Simulation summary

Q: What does r2SCAN+rVV10 give for Bi3Mg2Br4 (P3)?
A: The volume per atom is 31.6 Å³/atom.

Q: What does r²SCAN give for BeCN2 (Fddd)?
A: The volume per atom is 11.8 Å³/atom.

Task: estimate the rev-vdW-DF2 result for CaGe2Ir (Cmcm).
Answer: volume per atom 18.9 Å³/atom

Q: What does r²SCAN give for B7Sc2W5 (Cmcm)?
A: The volume per atom is 10.7 Å³/atom.

Task: estimate the r²SCAN result for Ti2CN (P4/nmm).
Answer: volume per atom 9.8 Å³/atom

Task: estimate the r²SCAN result for Be4C5Si3 (I-4m2).
Answer: volume per atom 8.6 Å³/atom

Q: What does r2SCAN+U+rVV10 give for CuO5Si2 (P-1)?
A: The volume per atom is 14.1 Å³/atom.

Q: What does r2SCANh give for Cu8GaLa7O16 (P-1)?
A: The volume per atom is 17.3 Å³/atom.

Q: What does r2SCAN+rVV10 give for CuNbSe2 (P63mc)?
A: The volume per atom is 18.7 Å³/atom.

Task: estimate the r²SCAN result for Ag2As2Ba8SSe3 (P-4m2).
Answer: volume per atom 37.4 Å³/atom

Task: estimate the r²SCAN result for AsBiTi2 (P6_3/mmc).
Answer: volume per atom 19.9 Å³/atom

Q: What does r²SCAN give for LaTa2VO9 (Pna21)?
A: The volume per atom is 11.7 Å³/atom.

Task: estimate the r²SCAN result for CoRh2Zn (P4/mmm).
Answer: volume per atom 13.2 Å³/atom

Task: estimate the r2SCAN+rVV10 result for BrPrRb2Te2 (P-3m1).
Answer: volume per atom 39.6 Å³/atom

Task: estimate the r²SCAN result for Bi3K4O12Sb (R-3).
Answer: volume per atom 16.7 Å³/atom

Q: What does r²SCAN give for As2Fe42Si13W (I4mm)?
A: The volume per atom is 11.5 Å³/atom.

Task: estimate the r²SCAN result for As4Ge2Sr3 (P2/m).
Answer: volume per atom 27.3 Å³/atom
In experiments on As4Ge2Sr3 (P21/c), the volume is 27.21 Å³/atom (diffraction).

Q: What does r²SCAN give for Ca7FeHf6N14 (P-1)?
A: The volume per atom is 12.8 Å³/atom.

Q: What does r²SCAN give for Li2O5Si2 (Pbcm)?
A: The volume per atom is 11.6 Å³/atom.
Experiment gives Li2O5Si2 (Ccc2) a volume of 11.23 Å³/atom (293 K, diffraction).

Task: estimate the r2SCAN+rVV10 result for Mo10Nb4P7S14 (P6_3).
Answer: volume per atom 17.1 Å³/atom

Q: What does r²SCAN give for La2O7Si2 (P-1)?
A: The volume per atom is 14.0 Å³/atom.
In experiments on La2O7Si2 (P41), the volume is 13.14 Å³/atom (diffraction).

Task: estimate the r²SCAN result for B2Fe (Cmcm).
Answer: volume per atom 7.0 Å³/atom
Experimentally, B2Fe (P6/mmm) has a volume of 8.12 Å³/atom (diffraction).

Task: estimate the r2SCAN+rVV10 result for SrSiO3 (P212121).
Answer: volume per atom 14.0 Å³/atom
In experiments on SrSiO3 (C2/c), the volume is 14.92 Å³/atom (293 K, diffraction).

Task: estimate the r2SCAN+rVV10 result for O5PdSe2 (C2/c).
Answer: volume per atom 14.3 Å³/atom
Experimentally, it has a volume of 14.49 Å³/atom (193 K, diffraction).